DFT (PBEsol) run on WC-type MoP, +3% biaxial strain in (11-20), no Poisson relaxation (remark: without LO-TO splitting) finished: highest optical phonon frequency at Γ = 376 cm⁻¹ [experiment: unstrained MoP (P-6m2): highest zone-centre phonon 409 cm⁻¹ (single crystal, Raman at room temperature)]
DFT (PBEsol) run on ZnAgCd2 (Pm, #6) finished: density of electronic states g(E) within roughly 0.2 eV on either side of the Fermi level = 0.241 states/eV per atom, Voigt–Reuss–Hill shear modulus = 15.80 GPa, modulus of elasticity (Hill average) = 44.55 GPa, Drude plasma energy ħω_p averaged over directions = 7.766 eV, orientationally averaged ρλ figure of merit = 11.10 10⁻¹⁶ Ω m², ν (Hill average) = 0.410
rMS-RPBEl run on SnZr2Mg (P4/mmm, #123) finished: volume per atom = 21.8 Å3/atom
DFT (r2SCAN) run on AuCuBa4O4Cl2 (C2/m, #12) finished: conduction-band effective mass = 0.87 m0
AM05 run on RuV2Ti (F-43m, #216), under 3 GPa pressure finished: volume per atom = 13.3 Å3/atom
hybrid DFT (HSE06) run on Mg3BaSe4 (Pm-3m, #221) finished: calculated band gap = 1.48 eV
GW (G0W0@r2SCAN) run on CsRbTe (P4/nmm, #129) finished: calculated band gap = 3.11 eV
PET-MAD-S 1.6 (machine-learned potential) run on Sn2GeSi2 (R-3m, #166) finished: wavenumber of the lowest-lying optical phonon at the Brillouin zone centre (negative if imaginary) = 32.17 cm⁻¹